Simulation summary

When a (11-20)-oriented Ga2AlPSb2 surface in P3m1 (6.3 Å thick layer) is calculated with DFT (PBE), the E_vac − E_VBM is 4.82 eV.

We ran PBEsol+D3(BJ) on a 2D form of CdI2-type MgBr2 (number of layers: 2) and found that its E_vac − E_VBM is 7.14 eV.

When a (110)-oriented chalcopyrite CuInSe2 surface (8.2 Å thick layer) is calculated with DFT-LDA, the E_vac − E_VBM is 5.33 eV. Experimentally, CuInSe2 (I-42d) has an ionisation energy of 5.65 eV (single crystal, (011) face, photoelectron spectroscopy).

When a 2D form of LaYO2I2 in Imma (number of layers: 2) is calculated with r²SCAN+D3(BJ), the E_vac − E_VBM is 6.69 eV.